Computed values

When La₂ZnO₂ (I4/mmm) is calculated with isotropic Eliashberg theory in r²SCAN, the r2SCAN superconducting transition temperature from isotropic Eliashberg theory including any spin-orbit correction is 3.8 K.
When ZnHf₂Se₄ (Fd3̄m) is calculated with r²SCAN, from the optical spectrum, the plasma frequency ω_p of the free electrons is 3.06 eV.
When the (011) facet of CaPt₃O₆ (Immm) is calculated with r2SCAN, the γ_surf is 1.1 J m⁻².
When beryllium telluride (F4̄3m) (carriers: both) is calculated with a model fitted to full electron-phonon transport (PBEsol, on bands fitted to HSE06's), the maximum n-type power factor (direction-averaged, from a model fitted to full matrix elements) is 40 μW/(cm K²).
We ran Meep, on r²SCAN with the gap of HSE06 on CsCaInS₃ (Cmcm) (gap: HSE06) and found that its mask's best-focus shift between two pitches is 9.6 nm and its dense-line contrast of the mask is 99.8 %.
When Au2InGa3 (P-4m2) is calculated with r2SCAN, the G-modulus is 19 GPa and the Young's modulus is 54 GPa.
When hexagonal Y₃Si₅ is calculated with r2SCAN, the compression modulus is 79 GPa.
When molybdenum(VI) oxide (P31c) is calculated with a learned potential, harmonic, on a structure that the potential relaxed and DFT didn't, the lowest Γ-point optical phonon frequency from a machine-learned potential (negative if imaginary) is 96 cm⁻¹, the MLIP highest zone-center phonon frequency without the non-analytical correction is 990 cm⁻¹, the lowest phonon frequency at cell-doubling wavevectors from a machine-learning potential (negative if imaginary) is 51 cm⁻¹, the wavenumber of the largest imaginary mode from a machine-learned force field (written as negative, 0 if absent) is 0 cm⁻¹, the phonon ω_max (MLIP) is 990 cm⁻¹ and the average phonon frequency from a machine-learning interatomic potential is 418 cm⁻¹. Experimentally, MoO3 (orthorhombic alpha, Pnma) has a highest zone-centre phonon of 996 cm⁻¹ (300 K, micro-Raman).